First-principles data

tetragonal Zr3HfO8 in P-4m2, #115 was studied in GW (G₀W₀@PBEsol), where its computed E_g equals 5.79 eV. Within GFN1-xTB (tight binding), trigonal MoW3Se7Te in P3m1, #156 (+2% uniaxial strain parallel to [1-100]) is found to have a computed E_g of 0.76 eV. inverse Heusler AlCoCr2 was studied in GGA-PBE (remark: doubtful), where its computed E_g equals 0.00 eV. monoclinic SnGaIn10 in C2, #5 (under biaxial strain of +2.4% in the (001) plane) was studied in LDA, where its computed E_g equals 0.00 eV. Rb3TiF7 in P4/mbm (-0.5% biaxial strain in the (001) plane) was studied in GGA-PBEsol, where its computed E_g equals 3.12 eV. Within GGA-PBEsol, geikielite (MgTiO3) in R-3 (at 5 GPa) is found to have a computed E_g of 3.64 eV. Experimentally, MgTiO3 (geikielite, R-3) at ambient pressure has a band gap of 3.7 eV. alpha-quartz SiO2 in P3_121, #152 (+2.25% biaxial strain in (0001), no Poisson relaxation) was studied in mBJ, where its computed E_g equals 8.35 eV. In the lab, unstrained SiO2 (quartz, P3121) shows a band gap of 9.0 eV (approximate). PbTi2SnO6 in P4/mmm (at 4.5 GPa) was studied in GGA-PBEsol, where its computed E_g equals 1.15 eV. Within HSE06, tetragonal Zn4CdS5 in I-4m2, #119 (fixed CdZn4Se5 cell) is found to have a computed E_g of 2.26 eV. Measurements on Zn4CdS5 (alloy, F-43m) find a band gap of 3.25 eV (film, 190 nm, optical absorption). orthorhombic SnGeO2Se2 in Cmmm, #65 was studied in GGA-PBE, where its computed E_g equals 0.00 eV. BaSnN2C2S2Cl2 in Pm (-0.8% biaxial strain in the (001) plane) was studied in HSE06@PBE (remark: doubtful: the step to a band edge, which was taken from another method's bands, may not hold here), where its computed E_g equals 3.36 eV. Within HSE06@PBE, monoclinic AlGa2InO6 in Cm, #8 is found to have a computed E_g of 4.08 eV. monoclinic Cu3GeO4 in Cm, #8 (fixed Sn3GeO4 cell) was studied in LDA, where its computed E_g equals 0.00 eV. Cd2MgSeTe2 in P3m1 was studied in GGA-PBE, where its computed E_g equals 0.52 eV. trigonal MoReS2Te2 in P3m1, #156 was studied in SCAN, where its computed E_g equals 0.00 eV. Within GW (G₀W₀@PBE), tetragonal GaYN2 in P-4m2, #115 is found to have a computed E_g of 1.02 eV. Within HSEsol, trigonal Zn3S2Te in P3m1, #156 (+2% biaxial strain in (0001), no Poisson relaxation) is found to have a computed E_g of 1.27 eV. CuSnO2 in P4mm was studied in LDA (VWN), where its computed E_g equals 0.00 eV. tetragonal ZrHfO4 in P-4m2, #115 (under biaxial strain of -1% in the (001) plane) was studied in GW (G₀W₀@LDA), where its computed E_g equals 6.16 eV. Within revPBE, TiNbSi4 in F222 (+1% biaxial strain in the (100) plane) is found to have a computed E_g of 0.00 eV. cubic Ga12Th in Fm-3m, #225 was studied in GGA-PBEsol, where its computed E_g equals 0.00 eV. tetragonal Re2AuNaO8 in I-4, #82 was studied in LDA+U, where its computed E_g equals 1.26 eV. Within GGA-PBEsol, Ca2ZnN2 in I4/mmm is found to have a computed E_g of 0.66 eV. Experimentally, it has a band gap of 1.6 eV (crystalline Ca2ZnN2, powder). Within LDA, hexagonal ZnCa3O4 in P-6m2, #187 is found to have a computed E_g of 2.32 eV.